Task: estimate the WC result for Be (space group P63/mmc).
Answer: electronic density of states near the Fermi level (within about 0.2 eV) 0.069 states/eV per atom, direction-averaged Drude plasma frequency 5.698 eV, ab-plane unscreened plasma frequency 6.054 eV, c-axis Drude plasma frequency 4.910 eV, directionally averaged resistivity–mean free path product 19.08 10⁻¹⁶ Ω m² and ρ0λ within the basal plane 17.41 10⁻¹⁶ Ω m²

Q: What does DFT (LDA) give for Nb2PtAu (space group P4/mmm) (on the lattice of Nb2PtNi) (remark: doubtful)?
A: The electronic density of states near the Fermi level (within about 0.2 eV) is 0.605 states/eV per atom and the avg. Fermi velocity vF is 5.082 10⁵ m/s.

Q: What does DFT-PBEsol give for ScHfN2 (space group P63/mmc)?
A: The electronic density of states near the Fermi level (within about 0.2 eV) is 0.274 states/eV per atom, the polycrystalline shear modulus in the Voigt-Reuss-Hill approximation is 159.1 GPa, the Hill Young's modulus EH is 389.7 GPa, the stiffness matrix element C11 is 473.6 GPa, the stiffness matrix element C12 is 121.0 GPa and the stiffness matrix element C13 is 111.9 GPa.

Q: What does WC give for MgCeSn (space group I4/mmm)?
A: The electronic density of states near the Fermi level (within about 0.2 eV) is 3.246 states/eV per atom, the near-EF spin polarization is 77.61 % and the maximum spin magnetic moment on a single atom is 0.689 μB.
As measured, MgCeSn (Pnma) has an ordered moment of 1.45 μB (for Ce, 2 K, neutron powder diffraction).

Task: estimate the PBEsol+SOC result for Ba4Pt (space group P2/m).
Answer: electronic density of states near the Fermi level (within about 0.2 eV) 0.794 states/eV per atom

Task: estimate the DFT-PBEsol result for Zn3Al (space group R-3m) (remark: doubtful).
Answer: electronic density of states near the Fermi level (within about 0.2 eV) 0.262 states/eV per atom and avg. Fermi velocity vF 11.68 10⁵ m/s

Q: What does DFT-PBEsol give for BaNiSn3 (space group I4mm) (+2% biaxial strain in the (001) plane)?
A: The electronic density of states near the Fermi level (within about 0.2 eV) is 0.405 states/eV per atom, the energy difference ΔE with respect to the unstrained lattice is 7.425 meV per atom and the mean in-plane stress (negative in compression) is 2.164 GPa.

Task: estimate the AM05 result for PdNiAuIn (space group Pmmm) (-3% biaxial strain in the (001) plane).
Answer: electronic density of states near the Fermi level (within about 0.2 eV) 0.298 states/eV per atom, energy difference ΔE with respect to the unstrained lattice 23.29 meV per atom and mean in-plane stress (negative in compression) -8.724 GPa

Task: estimate the HSE12s result for Heusler ScCu2In (space group Fm-3m).
Answer: electronic density of states near the Fermi level (within about 0.2 eV) 0.287 states/eV per atom and avg. Fermi velocity vF 7.370 10⁵ m/s

Q: What does r²SCAN+SOC give for NbPd2Al (space group P4/mmm) (at 2 GPa)?
A: The electronic density of states near the Fermi level (within about 0.2 eV) is 0.565 states/eV per atom and the avg. Fermi velocity vF is 4.899 10⁵ m/s.

Task: estimate the DFT-PBEsol result for Na2RuBr6 (space group R-3).
Answer: electronic density of states near the Fermi level (within about 0.2 eV) 0.590 states/eV per atom, near-EF spin polarization -99.51 % and maximum spin magnetic moment on a single atom 1.481 μB

Task: estimate the DFT-PBEsol result for ZrCo2P2 (space group P-3m1).
Answer: electronic density of states near the Fermi level (within about 0.2 eV) 0.829 states/eV per atom, polycrystalline shear modulus in the Voigt-Reuss-Hill approximation 86.52 GPa, Hill Young's modulus EH 225.7 GPa, stiffness matrix element C11 296.1 GPa, stiffness matrix element C12 139.7 GPa and stiffness matrix element C13 140.3 GPa

Q: What does SCAN give for L12 Pt3Sn (space group Pm-3m) (-0.5% biaxial strain in the (111) plane)?
A: The electronic density of states near the Fermi level (within about 0.2 eV) is 0.293 states/eV per atom, the avg. Fermi velocity vF is 3.465 10⁵ m/s, the energy difference ΔE with respect to the unstrained lattice is 0.818 meV per atom and the mean in-plane stress (negative in compression) is -1.565 GPa.

Task: estimate the optPBE-vdW result for Ti2CuGe (space group P4/mmm) (-1% biaxial strain in the (001) plane).
Answer: electronic density of states near the Fermi level (within about 0.2 eV) 1.013 states/eV per atom, avg. Fermi velocity vF 2.603 10⁵ m/s, energy difference ΔE with respect to the unstrained lattice 1.065 meV per atom and mean in-plane stress (negative in compression) -1.092 GPa

Task: estimate the r²SCAN+SOC result for NiP (space group Cmcm).
Answer: electronic density of states near the Fermi level (within about 0.2 eV) 0.392 states/eV per atom and avg. Fermi velocity vF 6.617 10⁵ m/s

Q: What does hybrid DFT (HSE06) give for CaScCu2Ga2 (space group P-3m1)?
A: The electronic density of states near the Fermi level (within about 0.2 eV) is 0.320 states/eV per atom, the polycrystalline shear modulus in the Voigt-Reuss-Hill approximation is 46.41 GPa, the Hill Young's modulus EH is 112.7 GPa, the stiffness matrix element C11 is 172.4 GPa, the stiffness matrix element C12 is 45.14 GPa and the stiffness matrix element C13 is 20.85 GPa.

Task: estimate the DFT-PBEsol result for Zr2AgZn6 (space group P6/mmm).
Answer: electronic density of states near the Fermi level (within about 0.2 eV) 0.474 states/eV per atom, polycrystalline shear modulus in the Voigt-Reuss-Hill approximation 52.07 GPa, Hill Young's modulus EH 134.6 GPa, stiffness matrix element C11 194.8 GPa, stiffness matrix element C12 73.34 GPa and stiffness matrix element C13 73.90 GPa

Q: What does rSCAN give for Hf2WRu (space group P4/mmm)?
A: The electronic density of states near the Fermi level (within about 0.2 eV) is 0.745 states/eV per atom and the avg. Fermi velocity vF is 5.571 10⁵ m/s.

Q: What does BLYP give for Hf4PdHg (space group P4/mmm)?
A: The electronic density of states near the Fermi level (within about 0.2 eV) is 0.732 states/eV per atom, the polycrystalline shear modulus in the Voigt-Reuss-Hill approximation is 38.94 GPa, the Hill Young's modulus EH is 104.3 GPa, the stiffness matrix element C11 is 173.7 GPa, the stiffness matrix element C12 is 61.32 GPa and the stiffness matrix element C13 is 96.61 GPa.

Task: estimate the DFT (r2SCAN) result for TiCuAl4 (space group P3m1).
Answer: electronic density of states near the Fermi level (within about 0.2 eV) 0.629 states/eV per atom, direction-averaged Drude plasma frequency 5.008 eV, ab-plane unscreened plasma frequency 5.549 eV, c-axis Drude plasma frequency 3.695 eV, directionally averaged resistivity–mean free path product 10.11 10⁻¹⁶ Ω m² and ρ0λ within the basal plane 9.148 10⁻¹⁶ Ω m²

Task: estimate the SCAN result for Ni3Pd (space group I4/mmm) (on the lattice of Pt3Pd).
Answer: electronic density of states near the Fermi level (within about 0.2 eV) 1.297 states/eV per atom, avg. Fermi velocity vF 2.427 10⁵ m/s, near-EF spin polarization -77.95 % and maximum spin magnetic moment on a single atom 1.036 μB

Q: What does SCAN give for NiSn (space group P6_3/mmc) (on the lattice of IrSn)?
A: The electronic density of states near the Fermi level (within about 0.2 eV) is 0.595 states/eV per atom, the near-EF spin polarization is -3.42 % and the maximum spin magnetic moment on a single atom is 0.111 μB.

Task: estimate the DFT (LDA) result for Ta2CdCl6 (space group C2/m) (on the lattice of V2CdCl6).
Answer: electronic density of states near the Fermi level (within about 0.2 eV) 0.350 states/eV per atom

Task: estimate the rVV10 result for WSnS2Se2 (space group P-3m1).
Answer: electronic density of states near the Fermi level (within about 0.2 eV) 0.302 states/eV per atom, polycrystalline shear modulus in the Voigt-Reuss-Hill approximation 23.54 GPa, Hill Young's modulus EH 59.39 GPa, stiffness matrix element C11 119.3 GPa, stiffness matrix element C12 33.05 GPa and stiffness matrix element C13 19.29 GPa

Q: What does WC give for MgYGaGe2 (space group P3m1)?
A: The electronic density of states near the Fermi level (within about 0.2 eV) is 0.172 states/eV per atom.

Task: estimate the SCAN result for Hf2Zr2O (space group P4/mmm).
Answer: electronic density of states near the Fermi level (within about 0.2 eV) 0.664 states/eV per atom

Q: What does vdW-DF2 give for AlB2-type chromium diboride?
A: The electronic density of states near the Fermi level (within about 0.2 eV) is 0.658 states/eV per atom, the avg. Fermi velocity vF is 2.995 10⁵ m/s, the near-EF spin polarization is 51.52 % and the maximum spin magnetic moment on a single atom is 1.667 μB.
Experimentally, it has an ordered moment of 0.5 μB (hexagonal C32 (AlB2-type), single crystal, for Cr, neutron scattering).

Task: estimate the hybrid DFT (HSE06) result for Ta4Ti3 (space group P6/mmm) (on the lattice of Ta4V3).
Answer: electronic density of states near the Fermi level (within about 0.2 eV) 1.068 states/eV per atom

Q: What does DFT (LDA) give for VTiCN (space group P2/m)?
A: The electronic density of states near the Fermi level (within about 0.2 eV) is 0.419 states/eV per atom.

Q: What does DFT (r2SCAN) give for MoVRuC (space group P-3m1)?
A: The electronic density of states near the Fermi level (within about 0.2 eV) is 0.665 states/eV per atom.

Task: estimate the DFT (r2SCAN) result for Ti2FeB6 (space group R-3m).
Answer: electronic density of states near the Fermi level (within about 0.2 eV) 0.317 states/eV per atom, near-EF spin polarization 48.35 % and maximum spin magnetic moment on a single atom 3.169 μB

Task: estimate the mBEEF result for CaMgAl4 (space group F-43m).
Answer: electronic density of states near the Fermi level (within about 0.2 eV) 0.413 states/eV per atom